Computed values

- alpha-zinc pyrovanadate (C2/c): r2SCAN atomic volume 13 Å³/atom; vs measured: Zn2V2O7 (C2/m): volume 12.71 Å³/atom (diffraction)
- AlTlSiO4 (P21/c): r2SCAN atomic volume 15 Å³/atom; vs measured: volume 15.04 Å³/atom (diffraction)
- CrMg2O4 (Fd-3m): r2SCAN+U atomic volume 10 Å³/atom
- In2Au2Cs (I4/mmm): r2SCAN atomic volume 28 Å³/atom
- HfZrIr2 (Cmcm): r2SCAN atomic volume 18 Å³/atom
- Ti3Se4 (P63/m): r2SCAN atomic volume 22 Å³/atom
- Ge2AsTe6 (C2/c): r2SCAN+rVV10 atomic volume 28 Å³/atom
- Sn4SbTe5 (I4/mmm): r2SCAN+rVV10 atomic volume 31 Å³/atom
- Ti4O5 (I4/m): r2SCAN+U atomic volume 11 Å³/atom
- AlFe3Tb2 (P21): r2SCAN atomic volume 18 Å³/atom
- Na6TeO6 (R-3): r2SCAN atomic volume 13 Å³/atom
- Ba3Ir (Pnma): r2SCAN atomic volume 42 Å³/atom